monoclinic Sn₂Co₂La₂C [C2/m] by r²SCAN -> volume 20.7 Å³ per atom
triclinic C₉H₁₀CeNO₁₂ [P1̄] by r2SCAN+rVV10 -> volume 9.3 Å³ per atom
orthorhombic CdRb₂O₂ [Pbcn] by r²SCAN -> volume 21.2 Å³ per atom
hexagonal Zn₂Ir₃Ba [P6/mmm] by r²SCAN -> volume 18.1 Å³ per atom
tetragonal Na₂BF₅ [I4₁/amd] by r²SCAN -> volume 13.2 Å³ per atom
rhombohedral PuNpO₄ [R3̄m] by r²SCAN -> volume 13.2 Å³ per atom
monoclinic C₁₃H₁₅Cl₄NO₄ [P2₁] by r2SCAN+rVV10 -> volume 10.8 Å³ per atom
Y2NiIr4Ge3 [P-4m2] by r²SCAN -> volume 17.3 Å³ per atom
Ca2Ni4SnGe3 [P-4m2] by r²SCAN -> volume 16.9 Å³ per atom
monoclinic (H₃O)₂C₂O₂N₈ [C2/m] by r2SCAN+rVV10 -> volume 8.6 Å³ per atom; vs experiment: volume 9.68 Å³/atom (296 K, diffraction)
Y2PSe [Pmmn] by r²SCAN -> volume 23.4 Å³ per atom
cubic Cu₆MgY₁₂ [Im3̄] by r²SCAN -> volume 25.7 Å³ per atom
NaBa3FeO6 [R-3c] by r2SCAN+U -> volume 15.5 Å³ per atom
tetragonal U₂Ag₂BaS₇ [I4/mmm] by r2SCAN+rVV10 -> volume 23.5 Å³ per atom
hexagonal Ga₅AgSc₃ [P6̄2m] by r²SCAN -> volume 17.8 Å³ per atom
monoclinic C₉H₉N₅O₃ [Cc] by r2SCAN+rVV10 -> volume 9.7 Å³ per atom
Tl2AgCuCl6 [I4/mmm] by r2SCAN+U+rVV10 -> volume 23.9 Å³ per atom
CuZn2MnSe4 [I-42m] by r²SCAN -> volume 22.5 Å³ per atom
NiAsO4·H2O [C2/c] by r2SCAN+U -> volume 9.9 Å³ per atom
monoclinic HfNpNa₂N₄ [P2/m] by r²SCAN -> volume 13.6 Å³ per atom
cubic ZnIr₂Hf [Fm3̄m] by r²SCAN -> volume 15.4 Å³ per atom
tetragonal Ga₃CoSc₄ [P4/mmm] by r²SCAN -> volume 17.9 Å³ per atom
monoclinic C₂₂H₁₈O₈Zn [C2] by r2SCAN+rVV10 -> volume 9.9 Å³ per atom
triclinic VTlCsS₃ [P1̄] by r2SCAN+rVV10 -> volume 29.6 Å³ per atom